Simulation summary

Al₂Ga₂Pr in I4/mmm | SevenNet-0 (machine-learned potential) (remark: without LO-TO splitting) | highest Γ-point phonon frequency 219 cm-1
CsSb₂Se₄ in P1̄, +3% biaxial strain parallel to (001), zero out-of-plane strain | r2SCAN | electron effective mass m* 0.56 m_0
AgLiAsCl in Pmmn | PBEsol (remark: doubtful: the k-mesh, or the interpolation on it, may be too coarse) | DOS within ~0.2 eV of E_F 0.220 states/eV per atom
ZrSSe, 2D sheet | PBEsol | E_vac − E_VBM 5.8 eV
WSSe, 2D sheet, under an in-plane biaxial strain of -1.6% | PBEsol | lowest zone-center optical phonon frequency (negative if imaginary) 203.5 cm-1
In₄Se₃S in P3m1 | PBE+D3(BJ) | calculated bandgap energy 0.4 eV
ZnMg₅O₆ in C2/m, (001) plane strained biaxially by +1% | PBE | electron effective mass m* 0.32 m_0
PtMgSr₃O₆ in R3̄c, -0.8% [11̄00] uniaxial strain | LDA (remark: doubtful: the differences between the cells may be largely numerical noise or rounding) | reciprocal of the direction-averaged inverse hole effective mass 1.681 m_0
Al3PAs2 in I-4m2, +1.5% uniaxial strain along [100] | PBEsol | calculated bandgap energy 1.2 eV
Pb₃Ge₃WO₁₂ in R3, (0001) plane strained biaxially by +2% | PBE | electron effective mass m* 2.30 m_0
BiRuFe2O6 in R3, +3% biaxial strain in the (0001) plane, other dimensions held | PBE | net magnetic moment μ 0.1 Bohr magnetons per atom
AlIn₂N₃ in I4̄m2 | PBE | V/N 14 Å3/atom
PbSi₄C₃Ge₂ in R3m, under 4 GPa pressure | r2SCAN+rVV10 | volumetric strain -3.846 %
titanium(IV) selenide, 2D sheet | LDA (remark: without LO-TO splitting) | highest Γ-point phonon frequency 312 cm-1
TaPtAs2Br2 in Pm, +1% uniaxial strain along [010] | rev-vdW-DF2 | DOS within ~0.2 eV of E_F 0.389 states/eV per atom
elemental rhodium in Fm3̄m | PBEsol | ρ_calc 12.65 g/cc | average nearest-neighbor distance ⟨d_NN⟩ 2.673 Å | cell length a 3.780 Å | average distance from the Rh site to its 12 nearest neighbors 2.673 Å [measured: density = 12.4 g/cm³ (fcc, 298 K), a = 3.8 Å (fcc)]
NiFeB₂ in Pmc2₁ | PBEsol | ΔH_f -0.4 eV per atom
Al₃VO₆ in R3, (0001) plane strained biaxially by -1% | PBE | maximum local spin moment 1.485 μB | strain energy E_s 2.825 meV/atom | mean in-plane stress (negative in compression) -4.916 GPa
IrCu in Pm-3m | SevenNet-l3i5 (machine-learned potential) | ΔH_f 0.3 eV per atom
NiCoFe₂B₄ in Pm, +2% biaxial strain parallel to (001), zero out-of-plane strain | vdW-DF | DOS within ~0.2 eV of E_F 0.520 states/eV per atom | spin polarisation in the vicinity of the Fermi level -52.68 % | maximum local spin moment 0.932 μB
V₃TaSi₃Ge in Pmm2 | PET-MAD-S 1.6 (machine-learned potential) | V/N 14 Å3/atom
LiNbO3-type ZnSnO3 in R3c | PBE | structural energy difference relative to the R32 form -18.66 meV/atom
Zn₄GeSiO₈ in I4̄ | PBEsol | V/N 12 Å3/atom
SnCoRhMn in F4̄3m, under 15 GPa pressure | PBEsol | net magnetic moment μ 1.3 Bohr magnetons per atom [measured: SnCoRhMn (F-43m) at ambient pressure: saturation moment per atom = 1.208 μB (5 K, SQUID magnetometry)]
GeC in R-3m | SevenNet-0 (machine-learned potential) | ΔH_f 0.6 eV per atom
fcc lanthanum(III) hydride, +1% axial strain along [110] at fixed cross-section | PBE (remark: doubtful) | DOS within ~0.2 eV of E_F 0.023 states/eV per atom
aluminum(III) oxide in R3̄ | PBE | structural energy difference relative to the R3̄c form 64.23 meV/atom
Al₄NPAs₂ in Cm, (001) plane strained biaxially by +3% | r2SCAN | strain energy E_s 15.87 meV/atom | mean in-plane stress (negative in compression) 4.481 GPa
ZnAgMn₆N₂ in P4/mmm, +3% axial strain along [110] at fixed cross-section | SevenNet-0 (machine-learned potential) | strain energy E_s 3.811 meV/atom | uniaxial normal stress (compression negative) 3.462 GPa
SnGeSi2O8 in Cmm2, +1.6% biaxial strain in the (100) plane | SevenNet-l3i5 (machine-learned potential) | strain energy E_s 8.745 meV/atom | mean in-plane stress (negative in compression) 8.952 GPa
FeCr₅As₃ in Imm2 | PBE | cell length a 6.949 Å | lattice parameter b 10.72 Å | c 6.446 Å
Ti₃WO₈ in Cmmm | PBE | net magnetic moment μ 0.0 Bohr magnetons per atom